Simulation summary

Hg2InTaO6 (R-3) was studied in G0W0@r²SCAN, where its calculated QP gap at the G0W0 level equals 2.61 eV.
Within DFT (r2SCAN), Y2CF2 (P-3m1) is found to have a magnetic moment per atom of 0.00 μB per atom.
Within DFT (PBEsol), C14 Laves phase EuMg2 is found to have a f-electron excitation energy to the unoccupied bands in the Hubbard-I approximation of 1.0 eV.
AuNa6O12Sc5 (P-1, no. 2) was studied in DFT (r2SCAN), where its E_form equals -2.68 eV per atom.
In experiments on LiPt (P-6m2), the volume is 13.62 Å³/atom (diffraction). LiPt (P6_3/mmc, no. 194) was studied in DFT (PBE), where its average volume per atom equals 13.9 Å3/atom.
AlBMg2O5 (P2/m, no. 10) was studied in DFT (r2SCAN), where its ρ equals 3.43 g/cc, its energy above the convex hull of competing phases equals 9 meV/atom and its cohesive energy Ec equals 6.06 eV per atom.
Within r²SCAN+rVV10, Br5InSeTi (P2/m, no. 10) is found to have an E_form of -1.14 eV per atom.
DyNi4P2 (P4_2/mnm, no. 136) was studied in DFT (r2SCAN), where its ρ equals 8.59 g/cc, its energy above the convex hull of competing phases equals 7 meV/atom and its DOS at the Fermi level equals 0.71 per eV per atom.